crystal  space group  case  theory  remark  result  experimental value
Mg1 O2 Zn1  #166  ε_biax = +1.2% in the (0001) plane  DFT-PBEsol  -  static permittivity 17.5  -
Al1 In2 N7 Sc4  #160  +0.75% uniaxial deformation along [0001]  DFT-PBE  -  mean transverse strain -0.132 %  -
HfSn3Se6S2  -  sheet, +1.5% biaxial strain in its plane  DFT-r2SCAN  doubtful  hole mass (harmonic mean over directions) 0.483 m_e  -
Mg3Zn2O5  R-3m  -  AM05  -  hole mass (harmonic mean over directions) 1.180 m_e  -
Ga2 Se1 Te1  #160  -  PBE+D3  -  elastic constant C33 30.76 GPa; elastic constant C44 11.46 GPa  -
BiRuO3  R3c  -  DFT-PBEsol  -  energy of formation -0.99 eV per atom  -
Mo1 Re1 S4  -  2D sheet  PW91  -  density of states within about 0.2 eV of the Fermi level 0.558 states/eV per atom  -
Bi2 Mn1 Te4  -  2D sheet  DFT-PBEsol  -  largest spin moment on one atom 4.349 μB  -
ScAlO3 perovskite  -  -3% uniaxial deformation along [001]  DFT-PBEsol  -  lattice constant a 5.257 Å; lattice constant b 7.290 Å; lattice constant c 4.777 Å; density 4.351 g/cm³; mean distance to the nearest neighbour 1.912 Å; shortest distance from Al to its first shell of neighbours 1.865 Å  ScAlO3 (Pnma): a = 5.231, b = 7.2, c = 4.936 Å (293 K, diffraction, on the paper's own axes); unstrained ScAlO3 (perovskite, Pnma): density 4.28 g/cm³
TiIrCo2Si4  Pm  at 8 GPa  DFT-PBE  -  density of states within about 0.2 eV of the Fermi level 0.677 states/eV per atom  -
Al2 Ga2 In1 P5  #160  ε_biax = +3% in the (11-20) plane  DFT-PBEsol  -  mean electron mass 0.11 electron masses  -
4H-SnS2  -  -  r2SCAN+rVV10  -  volume 23.0 Å³ per atom  -